Simulation summary

compound  symmetry  theory  remark  result  experimental value
GaHgF<sub>4</sub>  P-1  HSE06  -  calculated smallest direct band-gap energy E<sub>g</sub>,dir 4.05 eV; calculated E<sub>g</sub> (with SOC) 4.00 eV  -
thortveitite-type scandium pyrogermanate  -  HSE06  -  calculated smallest direct band-gap energy E<sub>g</sub>,dir 6.41 eV; theoretical density 4.21 g/cm3; signed distance to the hull of all other phases (positive above) -7 meV per atom  -
CaCdSbBr  P-3m1  HSE06+D3  -  calculated smallest direct band-gap energy E<sub>g</sub>,dir 1.70 eV; theoretical density 5.06 g/cm3; signed distance to the hull of all other phases (positive above) 36 meV per atom  -
Sc<sub>2</sub>ZnSe<sub>4</sub>  Pnma  r²SCAN  -  calculated smallest direct band-gap energy E<sub>g</sub>,dir 1.51 eV  Sc2ZnSe4 (Fd-3m): band gap 1.35 eV (powder, diffuse reflectance)
In<sub>2</sub>CdI<sub>4</sub>  P2<sub>1</sub>  HSE06  -  calculated smallest direct band-gap energy E<sub>g</sub>,dir 2.55 eV  -
AgLuPo<sub>2</sub>  P3m1  HSE06  -  calculated smallest direct band-gap energy E<sub>g</sub>,dir 1.06 eV; theoretical density 8.54 g/cm3; signed distance to the hull of all other phases (positive above) 38 meV per atom  -
Cs2PoSeS  Cc  HSE06  -  calculated smallest direct band-gap energy E<sub>g</sub>,dir 1.57 eV; calculated E<sub>g</sub> (with SOC) 1.40 eV  -
Bi<sub>2</sub>HoO<sub>4</sub>I  P4/mmm  HSE06  4f levels left out  calculated smallest direct band-gap energy E<sub>g</sub>,dir 2.68 eV  -
TlI  P63/mmc  r2SCAN+rVV10  -  calculated smallest direct band-gap energy E<sub>g</sub>,dir 3.12 eV  TlI (Cmcm): band gap 2.8 eV
Sn<sub>2</sub>ZrS<sub>6</sub>  P-31m  r²SCAN  -  calculated smallest direct band-gap energy E<sub>g</sub>,dir 1.13 eV  -
CrTlS<sub>2</sub>  R3m  HSE06  -  calculated smallest direct band-gap energy E<sub>g</sub>,dir 2.00 eV  -
BaNa<sub>4</sub>O<sub>3</sub>  R-3m  HSE06  -  calculated smallest direct band-gap energy E<sub>g</sub>,dir 4.06 eV  -
Na<sub>2</sub>RbB<sub>3</sub>O<sub>6</sub>  C2/c  HSE06  -  calculated smallest direct band-gap energy E<sub>g</sub>,dir 5.66 eV  -
RbSbB<sub>2</sub>O<sub>6</sub>  Pmn2<sub>1</sub>  HSE06  -  calculated smallest direct band-gap energy E<sub>g</sub>,dir 5.27 eV  -
CdGaPS  Pmn21  HSE06  -  calculated smallest direct band-gap energy E<sub>g</sub>,dir 2.14 eV; theoretical density 4.49 g/cm3; signed distance to the hull of all other phases (positive above) 29 meV per atom  -
CoKC<sub>4</sub>O<sub>4</sub>  R3  HSE06  -  calculated smallest direct band-gap energy E<sub>g</sub>,dir 5.28 eV  -
Ca<sub>2</sub>Ge<sub>3</sub>Te<sub>5</sub>  Cm  HSE06  -  calculated smallest direct band-gap energy E<sub>g</sub>,dir 1.34 eV  -
CdCuRbI<sub>6</sub>  P2  HSE06  -  calculated smallest direct band-gap energy E<sub>g</sub>,dir 1.78 eV  -
SbSF  Pnma  rev-vdW-DF2  -  calculated smallest direct band-gap energy E<sub>g</sub>,dir 2.00 eV  -
Pb2MgWO6  Fm-3m  HSE06  -  calculated smallest direct band-gap energy E<sub>g</sub>,dir 3.83 eV  -
AuSbI2Br2  C2  HSE06  -  calculated smallest direct band-gap energy E<sub>g</sub>,dir 2.53 eV  -
Sc<sub>2</sub>Pb<sub>2</sub>O<sub>5</sub>  Pbam  HSE06  -  calculated smallest direct band-gap energy E<sub>g</sub>,dir 2.55 eV  -
Li2PoCl6  P-31m  r²SCAN  -  calculated smallest direct band-gap energy E<sub>g</sub>,dir 3.59 eV  -
LaTi2O5F  Cm  PBEsol  -  calculated smallest direct band-gap energy E<sub>g</sub>,dir 3.46 eV  -